First-principles data

formula; space group; system; theory; remark; result; lab value
hexagonal ScP2; P6/mmm, No. 191; -; r2SCAN+D3(BJ); -; "density of states N(E) averaged over approximately EF ± 0.2 eV 0.431 states/eV per atom; average Fermi velocity 8.797 10⁵ m/s; directionally averaged bare plasma frequency 7.920 eV; bare in-plane plasma frequency ωp,ab 9.010 eV; bare c-axis plasma frequency ωp,c 5.083 eV; direction-averaged ρλ 7.657 10⁻¹⁶ Ω m²"; -
epsilon-HfH2; I4/mmm; +0.8% biaxial strain in the (001) plane; RPBE; -; volume per atom 9.0 Å³/atom; unstrained HfH2 (I4/mmm): volume = 8.79 Å³/atom (diffraction)
B11 ZrAg; P4/nmm, No. 129; -; PET-OMAD-S (machine-learned potential); -; volume per atom 19.4 Å³/atom; volume = 19.85 Å³/atom (diffraction)
half-Heusler NbCoSb; F-43m, No. 216; -; revTPSS; -; volume per atom 17.2 Å³/atom; -
hexagonal IrCu; P-6m2, No. 187; -; DFT-PBEsol; -; "length of lattice vector a 2.653 angstrom; lattice parameter c 4.270 angstrom; ρ_calc 16.32 g/cm3; nearest-neighbor distance averaged over all atoms 2.628 angstrom"; -
bcc potassium metal; -; under uniaxial strain of +2% in the [110] direction, other dimensions fixed; DFT-PBEsol; -; bulk resistivity at room temperature 6.6 μΩ·cm; unstrained K (Im-3m): resistivity = 6.15 μΩ cm (273 K)
trigonal In2AlN3; P-3m1, No. 164; under uniaxial strain of +2.4% in the [0001] direction, other dimensions fixed; WC; -; computed Eg 0.85 eV; -
tetragonal Ti2CuAg; P4/mmm, No. 123; -; EAM (force field); without LO-TO splitting; maximum zone-center phonon frequency (no LO-TO splitting) 258 cm^-1; -
rutile SnO2; P42/mnm; -1% biaxial strain in the (001) plane; AM05+SOC; -; "strain-induced change in total energy 2.474 meV atom⁻¹; mean in-plane stress (negative in compression) -3.002 GPa"; -
Cs2AgSbCl6 double perovskite; Fm-3m; at 4 GPa; DFT-PBEsol; -; computed Eg 0.91 eV; -
monoclinic YIn2Cu3O6; C2/m, No. 12; -; DFT-PBEsol; -; "G_VRH 33.29 GPa; VRH Young's modulus 91.98 GPa; highest Γ-point phonon frequency of the simulation cell 658.1 cm^-1; mixing energy relative to YCuO2 and InCuO2 in the R-3m structure 22.56 meV atom⁻¹; Poisson's ratio (Hill) 0.382; polycrystalline longitudinal sound velocity 5.426 km s⁻¹"; -
vacancy-ordered double perovskite Rb2SnCl6; Fm-3m; at 0.5 GPa; PET-OMat-S (machine-learned potential); -; volume per atom 30.3 Å³/atom; Rb2SnCl6 (Fm-3m) at ambient pressure: volume = 28.94 Å³/atom (diffraction)